Simulation summary

Compound	Symmetry	System	lab value	Method	Remark	Result
trigonal PtBi2 (platinum dibismuthide)	P31m, #157	V_Bi^{×} defect (site 3 of 3), 27-atom cell, Pt-rich	-	PBE	-	defect formation energy 0.89 eV
monoclinic HfTiGe2Si2	C2, #5	-	-	SevenNet-l3i5 (machine-learned potential)	-	V/N 16.2 Å³ per atom
cubic Ge (germanium)	Ia-3, #206	Ga_Ge defect, 1 in 32	-	LDA	-	DOS near EF (about ±0.4 eV) 0.177 states/eV per atom
Pb (lead)	-	(001)-oriented film, about 7 Å thick, with Ge for the outermost Pb	-	BLYP	doubtful	DOS near EF (about ±0.2 eV) 0.964 states/eV per atom
tetragonal TiRuGe	P4/nmm, #129	-	-	PBE	doubtful: it includes the strain energy of another functional's geometry	E_f -0.51 eV atom⁻¹
Nb6AsP5	C2	-	-	revPBE	-	E_f -0.95 eV atom⁻¹
tetragonal TaNbN	P4/nmm, #129	-	-	PET-OMat-S (machine-learned potential)	-	lowest ω_opt(Γ) (< 0 if imaginary) 87.87 cm^-1
trigonal InAlN2	P3m1, #156	V_In^{×} defect, 36-atom cell, from the pure elements	-	PBEsol	-	defect formation energy 6.10 eV
T′-La2CuO4	I4/mmm	(100) surface, 9.9 Å film	-	optB88-vdW	doubtful: it includes the strain energy of another functional's geometry	surface energy σ 1.24 J m-2
W (tungsten)	-	(110) face, 8.9 Å film	-	WC	-	DOS near EF (about ±0.2 eV) 0.745 states/eV per atom
ScTaFeCo	P4mm	neutral Co-on-Ta antisite, 32-atom cell	-	PBE	-	DOS near EF (about ±0.4 eV) 0.711 states/eV per atom; spin polarization near the Fermi level 15.23 %; total magnetic moment per cell 8.942 μB; highest spin magnetic moment among all atomic sites 1.658 μB
tetragonal Al2BP3 (100)	I-4m2, #119	3.6 Å film	-	PBEsol	-	electron affinity χ 3.98 eV
rock-salt tin telluride (001)	-	9.4 Å film	-	WC	-	ionization potential (IP) 4.19 eV
trigonal CoCl2 (cobalt chloride)	P-3m1, #164	-	CoCl2 (R-3m): volume 21.09 Å³/atom (diffraction)	rev-vdW-DF2	-	V/N 19.8 Å³ per atom
cubic HfTiW4	F-43m, #216	V_Ti^{×} defect, 24-atom cell, from the pure elements	-	r2SCAN	doubtful: it includes the strain energy of another functional's geometry	defect formation energy 6.21 eV
TiGeSi	C2/c	(001) surface, 8.6 Å film	-	LDA	-	workfunction 4.10 eV
rhombohedral Hg2AsI	R3m, #160	Hg_I^{×} defect, 28-atom cell	-	PBE	-	mean outward relaxation of the nearest neighbours around the defect 0.237 Å; max. displacement of host atoms 0.262 Å
rhombohedral AgCrS2 (silver chromium disulfide)	R3m, #160	(11-20) face, 3.5 Å film	-	PBEsol	-	⟨dNN⟩ 2.297 Å; distance between the top and bottom atomic planes of the slab 2.236 Å; separation of the closest pair of atoms 2.236 Å
KC	Immm	(100) surface, 9.3 Å film	-	PBE+D3(BJ)	doubtful: it includes the strain energy of another functional's geometry	surface energy σ 0.39 J m-2
HfZrTi2Si4	P-1	In substituting for Si (next to 1 Hf, 2 Si, 4 Ti and 2 Zr), 1 in 16	-	r2SCAN+D3(BJ)-ATM	-	DOS near EF (about ±0.4 eV) 0.363 states/eV per atom
2H-copper indium oxide (11-20)	-	5.0 Å film	-	r2SCAN+rVV10	-	electron affinity χ 4.09 eV
ilmenite-type MnGeO3	R-3	-	ordered moment 4.6 μB (for Mn, at 4.2 K, by neutron diffraction, on a powder)	vdW-DF-C09	-	highest spin magnetic moment among all atomic sites 4.465 μB
rhombohedral In2Ga3P5 (11-20)	R3m, #160	7.9 Å film	-	PBEsol	-	surface energy σ 0.71 J m-2
hexagonal TaGeC2 (10-10)	P6_3mc, #186	14.1 Å film	-	LDA	-	DOS near EF (about ±0.2 eV) 0.240 states/eV per atom